DFT results

At the DFT-PBEsol level, a two-dimensional (2D) nanosheet of AlGaSeS (remark: doubtful) shows an electron affinity of 3.87 eV.
According to PBE+D3, a two-dimensional (2D) nanosheet of cadmium iodide (R-3m, no. 166) (N = 3 layers) has an electron affinity of 3.95 eV.
At the DFT (LDA) level, the Mg3ZnS4 (1 1 0) surface (P4/mmm, no. 123) (slab thickness = 7.6 Å) shows an electron affinity of 4.18 eV.
At the PBE+D3(BJ) level, a two-dimensional (2D) nanosheet of InSbSe3 (R3m, no. 160) (N = 2 layers) (remark: doubtful) shows an electron affinity of 4.47 eV.
At the DFT (LDA) level, the (110) surface of C (Fd-3m) (3.8 Å film, hydrogen-capped) shows an electron affinity of 1.27 eV.
According to r2SCAN+D3(BJ), the (100) surface of Ga2AlP2Sb (I-4m2) (6.1 Å film) has an electron affinity of 4.89 eV.
At the DFT-PBE level, the (110) surface of zinc-blende InSb (F-43m) (4.7 Å film) shows an electron affinity of 3.77 eV. Experimentally, it has an electron affinity of 4.59 eV (single crystal, (110) face, photoelectric threshold minus gap).
At the r2SCAN+rVV10 level, a two-dimensional (2D) nanosheet of BiSbTe3 (R3m, no. 160) (N = 2 layers) (remark: doubtful) shows an electron affinity of 4.38 eV.
According to r2SCAN+rVV10, a two-dimensional (2D) nanosheet of 1T-hafnium diselenide (layer number N = 1) has an electron affinity of 4.98 eV.
At the DFT (LDA) level, a two-dimensional (2D) nanosheet of beta-gallium selenide (N = 3 layers) shows an electron affinity of 4.04 eV. In experiments on GaSe (phase not stated), the electron affinity is 3.35 eV.
According to DFT-PBEsol, the InAlGa2P4 (0 1 0) surface (Cm, no. 8) (slab thickness = 7.9 Å) has an electron affinity of 3.88 eV.
According to DFT (LDA), the (10-10) surface of SnGe3 (P-3m1) (14.4 Å film, hydrogen-capped) has an electron affinity of 3.79 eV.
At the AM05 level, a (010)-oriented film of zirconia (about 10 Å thick, with selenium in place of the outermost oxygen) shows an electron affinity of 4.55 eV.
According to PBE+D3(BJ), a sheet of BiSbSTe2 (R3m) (2 layers) (remark: doubtful) has an electron affinity of 4.36 eV.
According to PBE+D3(BJ), a two-dimensional (2D) nanosheet of Sb2Se2Te (R3m, no. 160) (N = 2 layers) (remark: doubtful) has an electron affinity of 5.04 eV.
According to DFT-r2SCAN, the (010) surface of Sb4Te5Se (Cm) (4.2 Å film) has an electron affinity of 3.49 eV.
At the DFT-PBE level, the Al5P3As2 (11-20) surface (R3m, no. 160) (slab thickness = 5.9 Å) shows an electron affinity of 5.11 eV.
At the revTPSS level, the lithium aluminate (0 0 1) surface (P41212, no. 92) (slab thickness = 4.7 Å) shows an electron affinity of 2.36 eV.
According to PBE+D3(BJ), a two-dimensional (2D) nanosheet of BiSbSe2Te (R-3m, no. 166) (layer number N = 1) has an electron affinity of 4.67 eV.
According to DFT-PBEsol, the (100) surface of InGaAs2 (Pmn21) (8.3 Å film) has an electron affinity of 3.89 eV.
At the DFT-r2SCAN level, a two-dimensional (2D) nanosheet of aluminum chloride shows an electron affinity of 1.93 eV.
According to PBEsol+D3, the BaSrCl4 (1 0 1) surface (P4/mmm, no. 123) (slab thickness = 16.3 Å) has an electron affinity of 1.48 eV.
At the optB88-vdW level, the (11-20) surface of NaYS2 (R-3m) (6.0 Å film) shows an electron affinity of 3.10 eV.
At the HSE06@PBE level, the Na2HgO2 (1 0 0) surface (I4/mmm, no. 139) (slab thickness = 3.5 Å) shows an electron affinity of 1.30 eV.
At the PBE+D3 level, a two-dimensional (2D) nanosheet of Sb2STe2 (R3m, no. 160) (N = 2 layers) (remark: doubtful) shows an electron affinity of 3.89 eV.
At the DFT-HSE06 level, Bi replacing Te (Bi_{Te}) in a sheet of MoSTe (substitution level 1/12) (remark: doubtful) shows an electron affinity of 5.85 eV.
At the PBE+D3 level, a two-dimensional (2D) nanosheet of indium monotelluride (P63/mmc, no. 194) (layer number N = 1) shows an electron affinity of 3.96 eV.
At the DFT-PBE level, a (11-20)-oriented film of GaAlAs2 (~8 Å thick ({110} of the parent cubic lattice), outermost As replaced by P) shows an electron affinity of 4.10 eV.
At the HSE06@PBE level, the (0001) surface of Ga2Se3 (P6122) (6.4 Å film) shows an electron affinity of 3.61 eV.
According to optB88-vdW, the β-bismuth oxide (0 0 1) surface (slab thickness = 8.3 Å) has an electron affinity of 4.76 eV.
At the DFT-PBE level, the β-gallium oxide (1 0 0) surface (slab thickness = 6.1 Å) shows an electron affinity of 4.97 eV. Measurements on the (100) surface of Ga2O3 (C2/m) find an electron affinity of 4 eV (single crystal, (100) face, photoemission spectroscopy).
At the PBE0@PBE level, the Be3ZnO4 (0 1 0) surface (Amm2, no. 38) (slab thickness = 6.8 Å) shows an electron affinity of 3.28 eV.